With r2SCAN, we obtain for PtCoAl$_4$ (P4/mmm, no. 123) an atomic volume of 16.0 Å³ per atom.
In the lab, InRh (Pm-3m) shows a volume of 16.32 Å³/atom (diffraction). With revTPSS, we obtain for CsCl-type InRh an atomic volume of 16.3 Å³ per atom.
With PBE+U, we obtain for Mn$_2$Bi$_3$Sb$_3$O$_{14}$ (R-3m, no. 166) an atomic volume of 13.5 Å³ per atom.
Calculations on Fe$_4$Co (Fmmm, no. 69) with EAM (force field) yield an atomic volume of 11.6 Å³ per atom.